DFT results

Formula & Symmetry & System & Theory & Remark & Result & experimental value \\
\hline
SbSiTe3 & R-3 & - & QSGW with the vertex & - & fundamental gap from vertex-corrected quasiparticle self-consistent GW 1.20 eV; vertex-corrected QSGW direct band gap 1.37 eV & band gap 0.6 eV (powder, optical absorption edge) \\
Ni2GeSi & P21/m & interstitial Co & DFT (r2SCAN) & with one Ni atom pushed out of its site, with the framework broken & binding energy E$_{b}$ of one inserted Co atom -0.77 eV & - \\